Simulation summary

PET-OMat-S (machine-learned potential) gives orthorhombic La₃LuBiSb₃ in Amm2 a volume of 34 Å³/atom.
DFT-r2SCAN gives MnCo4Te6 in R-3 (remark: not the ground state; doubtful) a volume of 21 Å³/atom.
OFR2 gives orthorhombic Sn₄CSi₃ in Amm2 (+1% (001) biaxial strain, out-of-plane dimension fixed) a density of states within about 0.2 eV of the Fermi level of 0.104 states/eV per atom.
r2SCAN+D3(BJ) gives monoclinic Bi₄Sb₂Se₉ in Cm a hole mass (harmonic mean over directions) of 0.276 m_e.
In experiments on SnSe (GeS-type orthorhombic (Phase I), Pnma), the bulk modulus is 39.8 GPa (powder, 300 K, EOS fit to synchrotron XRD P-V data). PET-OMat-S (machine-learned potential) gives hexagonal tin selenide in P-6m2 a bulk modulus of 42 GPa.
LMBJ predicts that monoclinic Ag₂CdCl₄ in C2/m has a mean electron mass of 0.47 m_e.
rev-vdW-DF2 predicts that orthorhombic carbon tetrafluoride in Cmc2₁ (P = 1 GPa) (remark: doubtful) has a hole mass (harmonic mean over directions) of 6.457 m_e.
r2SCAN+rVV10 gives tetragonal Mn₈Ge in I4/mmm a volume of 11 Å³/atom.
DFT-PBEsol predicts that monoclinic NbWGaC in Pm has a density of states within about 0.2 eV of the Fermi level of 0.451 states/eV per atom.
rMS-RPBEl gives cubic Nb₃Ir in Pm-3n ((111) in-plane biaxial strain of +1.2%) a density of states within about 0.2 eV of the Fermi level of 0.640 states/eV per atom, an energy relative to the unstrained cell of 4.680 meV/atom and a mean in-plane stress, positive in tension of 3.939 GPa.
SevenNet-0 (machine-learned potential) gives trigonal BAl₂N₂As in P3m1 a shear modulus (Hill average) of 58.49 GPa, a Young's modulus (Hill average) of 156.2 GPa, an elastic constant C11 of 245.3 GPa, an elastic constant C12 of 108.1 GPa, an elastic constant C13 of 111.8 GPa and an elastic constant C33 of 272.9 GPa.
DFT-PBEsol gives tetragonal Mn₂FePtPd₂ in P4mm (+1.5% uniaxial deformation along [110]) (remark: not the ground state) a density of states within about 0.2 eV of the Fermi level of 0.603 states/eV per atom, a spin polarisation near the Fermi level of -49.40 %, a largest spin moment on one atom of 3.807 μB, an energy relative to the unstrained cell of 1.392 meV/atom and a uniaxial stress, positive in tension of 2.181 GPa.
DFT-r2SCAN predicts that orthorhombic FePt₆Pd in Pmm2 has a net moment of 0.6 μB/atom.
DFT-PBEsol predicts that CdBH5 in C2/c (-1.5% biaxial strain in the (001) plane) has a mean electron mass of 0.54 m_e.
SCAN gives orthorhombic HfZrTi₂As₂ in Cmmm a density of states within about 0.4 eV of the Fermi level of 0.539 states/eV per atom.
DFT-PBEsol predicts that tetragonal Ga₃Al₂As₅ in I-4m2 ((001) in-plane biaxial strain of +2%) has a volume of 23 Å³/atom.
OFR2 predicts that NiRhPdGa in F-43m has a volume of 13 Å³/atom.
DFT-PBEsol predicts that orthorhombic magnesium tetraboride in Pnma ((001) in-plane biaxial strain of +1.2%) has a computed band gap of 0.3 eV.
DFT (LDA) predicts that orthorhombic Au₄InSb₃ in Cmmm (+1.5% (010) biaxial strain, out-of-plane dimension fixed) has a density of states within about 0.2 eV of the Fermi level of 0.462 states/eV per atom.
r2SCANh predicts that hexagonal delafossite YCuO₂ (-4.5% (0001) biaxial strain, out-of-plane dimension fixed) has a computed smallest direct gap of 3.820 eV and a median energy of the optical transitions of 8.240 eV.
r2SCAN+SOC predicts that trigonal PbCd₂SeTe₂ in P3m1 (P = 1 GPa) has a hole mass (harmonic mean over directions) of 0.287 m_e.
PBEsol+DMFT predicts that rhombohedral HfNb₃O₈ in R-3m has a largest lasting moment of a d shell in the paramagnet of 0.799 μB, a largest instantaneous moment of a d shell of 1.513 μB and a mass enhancement of the quasiparticles of 2.510.
PBEsol+DMFT predicts that tetragonal Sc₅RhPd₄ in P4/mmm has a largest lasting moment of a d shell in the paramagnet of 0.072 μB, a largest instantaneous moment of a d shell of 1.196 μB and a mass enhancement of the quasiparticles of 1.020.
Experimentally, unstrained Mn2CoAl (F-43m) has a saturation moment per atom of 0.5 μB (polycrystal, 5 K, SQUID magnetometry). DFT-PBEsol gives cubic Mn₂CoAl in F-43m (+1.5% (110) biaxial strain, out-of-plane dimension fixed) (remark: doubtful) a net moment of 0.5 μB/atom.
SevenNet-l3i5 (machine-learned potential) predicts that hexagonal In₄SiC₄ in P6₃mc has a shear modulus (Hill average) of 53.84 GPa, a Young's modulus (Hill average) of 140.2 GPa, an elastic constant C11 of 201.2 GPa, an elastic constant C12 of 100.4 GPa, an elastic constant C13 of 65.32 GPa and an elastic constant C33 of 203.7 GPa.
DFT-PBEsol gives double perovskite Ba2MgWO6 in Fm-3m an onset of strong absorption (10 per μm) of 3.503 eV, a reflectance at 589 nm of 17.68 %, a refractive index at 589 nm of 2.451, an extinction coefficient at 589 nm of 0.000, a refractive index at 193 nm of 2.107 and an extinction coefficient at 193 nm of 0.201.
Experimentally, Ba2BiTaO6 (R-3) has a band gap of 3.2 eV (film, 40 nm, optical absorption). N12-SX gives cubic Ba₂BiTaO₆ a computed band gap of 3.9 eV.
PET-OMAD-S (machine-learned potential) predicts that cubic Ga₄As₃Bi in P-43m has a bulk modulus of 55 GPa.
mBEEF predicts that cubic TaPt₃ in Pm-3m has an energy of formation of -0.6 eV/atom.
DFT-PBEsol predicts that orthorhombic Ti₂Ni₃ in Cmcm (+1% uniaxial deformation along [100]) has a volume of 12 Å³/atom.
DFT (LDA) gives cubic ScMnPt₄ in F-43m a net moment of 0.8 μB/atom.
MACE-MPA-0 (machine-learned potential) predicts that orthorhombic K₂TlPO₄ in Imm2 (remark: without LO-TO splitting) has a top optical phonon of 949 cm-1.